Simulation summary

Within DFT-r2SCAN, an Y₂OsGa₃(101̄0) slab [P6₃/mmc, no. 194] is found to have a work function of 3.1 eV. Ruddlesden–Popper Sr3V2O7 [I4/mmm] was studied in DFT (HSE06), where its HSE06 band gap before the G0W0 quasiparticle correction equals 1.99 eV. an AgCd₂InSe₄(1 1 0) slab [I4̄2m, no. 121] was studied in r2SCAN+rVV10, where its γ_surf equals 0.5 J/m2. Within DFT-r2SCAN, a FeCo₇(2 1 1) slab [Im3̄m, no. 229] is found to have a γ_surf of 2.7 J/m2. Within DFT-r2SCAN, a Co₂Al₉(1 0 1) slab [P2₁/c, no. 14] (treated as non-magnetic) is found to have a γ_surf of 1.5 J/m2. Within DFT-r2SCAN, Cu₆MgO₈ [Fm3̄m, no. 225] is found to have a density of 4.86 g/cm³, a decomposition energy (negative if stable) of 16 meV/atom, a cohesive energy of the solid of 4.19 eV atom⁻¹ and a total density of states (TDOS) at EF of 0.17 per eV per atom. Within DFT-r2SCAN, Ti2GeN [P63/mmc] is found to have an average volume per atom of 13 Å^3/atom. Hg₂SnSiP₄ [I4̄, no. 82] was studied in DFT-HSE06, where its calculated bandgap energy equals 1.2 eV. Within AFQMC on cohesion (against r2SCAN+rVV10), Sn3S4 [C2/m] is found to have an auxiliary-field quantum Monte Carlo correction to the cohesive energy of -0.04 eV atom⁻¹. Within r2SCAN+U, pyroxene NaGe₂VO₆ is found to have a calculated Eg^dir of 1.75 eV. Within DFT-r2SCAN, the (10-14) surface of Mn4Co5Ga [R-3m] is found to have a work function of 4.1 eV. Within r2SCAN+rVV10, a carbonyl diazide(0 0 1) slab [Pnma, no. 62] is found to have an ionization energy of 7.5 eV. Within the RPA on formation and cohesion (on r2SCAN's orbitals), lead aluminate [Ama2, no. 40] is found to have a RPA-calculated E_form of -2.76 eV atom⁻¹ and a RPA cohesive energy of 5.51 eV atom⁻¹. The (105) surface of Y2Zr8O19 [P-4m2] was studied in DFT-r2SCAN, where its γ_surf equals 1.0 J/m2. FeB-type LaCu was studied in DFT-r2SCAN, where its compression modulus equals 53 GPa. Experiment gives the (110) surface of Al (Fm-3m) a work function of 4.28 eV (fcc, (110) face). Within DFT-r2SCAN, a fcc aluminum(1 1 0) slab is found to have a work function of 4.0 eV. Sm₂Ru₅Ga₉ [I4/mmm, no. 139] was studied in DFT-r2SCAN, where its formation energy equals -0.6 eV atom⁻¹. Within PBEsol+DMFT at 600 K with a fixed double counting, paramagnetic, Ti₄NbTe₈ [C2/m, no. 12] is found to have a PM-state E_gap (DMFT) of 0.0 eV, a DMFT mass renormalization of 1.46, a Sommerfeld coefficient γ per formula unit from DMFT of 46.2 mJ/(mol K²), a maximum instantaneous local moment along a single axis (DMFT) of 1.88 μB and a largest long-time local moment (z component, paramagnetic DMFT) of 0.73 μB. Cr₈O₂₁ [P1̄, no. 2] was studied in DFT-HSE06, where its site magnetic moment (max.) equals 2.36 μB, its volume magnetization μ0M equals 0.00 T and its magnetic energy difference ΔE = E_other − EFM (lowest-energy other order) equals -10 meV per magnetic atom. Within DFT-r2SCAN, TiFeP [Pnma] is found to have a site magnetic moment (max.) of 2.05 μB, a volume magnetization μ0M of 0.00 T, an absolute spin polarisation at the Fermi level of 0.00 % and a magnetic energy difference ΔE = E_other − EFM (lowest-energy other order) of -52 meV per magnetic atom. FeAlCrO₄ [Imma, no. 74] was studied in DFT-r2SCAN, where its average volume per atom equals 10 Å^3/atom. Within DFT-r2SCAN, Ti₃SiO [Cmcm, no. 63] is found to have a shear modulus of 101 GPa and a tensile modulus of 256 GPa. a Mo₃Mn₃B₈(1 1 0) slab [Pmm2, no. 25] was studied in DFT-r2SCAN, where its work function equals 4.7 eV. Zr₃TaGa₂N₂ [P3m1, no. 156] was studied in PBEsol+DMFT at 600 K with a fixed double counting, paramagnetic, where its PM-state E_gap (DMFT) equals 0.0 eV, its DMFT mass renormalization equals 1.03, its Sommerfeld coefficient γ per formula unit from DMFT equals 8.4 mJ/(mol K²), its maximum instantaneous local moment along a single axis (DMFT) equals 1.65 μB and its largest long-time local moment (z component, paramagnetic DMFT) equals 0.10 μB.